compound; space group; theory; atomic volume [A^3/atom]; lab value
Li2VO2F; P-3m1, #164; r2SCAN+U; 8.7; -
LiAu2I3; C2/m, #12; r2SCAN+rVV10; 32.7; -
KIO3; R3, #146; r2SCAN; 17.8; KIO3 (P1): volume = 17.76 Å³/atom (diffraction)
Mn3Fe2CrO8; R3m; r2SCAN+U; 11.1; -
Gd2MgTe4; Fd-3m, #227; r2SCAN; 35.9; -
LiBaBi; P-6m2, #187; r2SCAN; 33.8; -
BaTe3; P63/mmc, #194; PBE; 34.0; -
Pd2S3Br; C2/m; r2SCAN+rVV10; 20.6; -
BiGaTeO6; P-31c; PBE; 13.3; -
Ni3CoO4; Pm-3m, #221; r2SCAN; 9.1; -
Cs5FeO4; Cmc21; r2SCAN+rVV10; 26.7; -
CuBeBSe3; C2221, #20; HSE06; 17.0; -
Li4Ni2Cr3O9; C2, #5; r2SCAN+U; 8.6; -
Na2CoFeO4; R-3m, #166; r2SCAN+U; 10.5; -
EuHfO2(PO4); Fmm2; r2SCAN; 12.0; -
BaSr3Ag; Amm2, #38; r2SCAN; 49.5; -
Ti2VMnOs4; I4/mmm, #139; r2SCAN; 14.1; -
Eu2Pd4CuAu; P4/mmm, #123; r2SCAN; 18.0; -
rock-salt CrN; -; r2SCAN; 8.9; volume = 8.92 Å³/atom (diffraction)
Hf3Te2S2Br4; P2/m, #10; r2SCAN+rVV10; 28.9; -
Ba2NiH6; Cmce, #64; r2SCAN; 13.7; -
CaRhIn2; Cmcm, #63; r2SCAN; 22.2; -
HfF4; Pnma, #62; r2SCAN; 12.4; HfF4 (C2/c): volume = 11.89 Å³/atom (diffraction)
SrEu4O5; I4/m; r2SCAN; 16.3; -